Calculated properties

crystal & symmetry & case & functional & average volume per atom [Å^3/atom] & measured \\
\hline
cubic BaZrO3 & Pm-3m & at 3 GPa & PBEsol & 14.6 & BaZrO3 (Pm-3m) at ambient pressure: volume 14.73 Å³/atom (diffraction) \\
CdIn & R$\bar{3}$m & - & PET-OMAD-S (machine-learned potential) & 23.3 & - \\
Zr₄SSeTe₆ & Pm & - & rev-vdW-DF2 & 28.1 & - \\
Ta$_3$NbSe$_{16}$I$_2$ & F222 & uniaxially strained by -2% along [001] & PET-OMat-S+D3(BJ) (machine-learned potential) & 25.0 & - \\
GaAlO$_3$ & Cm & - & vdW-DF-cx & 10.1 & - \\
AgBiO$_2$ & R$\bar{3}$m & +0.5% biaxial strain parallel to (0001) & PBE+D3(BJ) & 19.0 & - \\
Ga$_2$AlAs$_3$ & P3m1 & - & LDA & 22.2 & - \\
CuCr2S4 & P2/m & - & MACE-MPA-0 (machine-learned potential) & 17.0 & CuCr2S4 (Fd-3m): volume 16.88 Å³/atom (diffraction) \\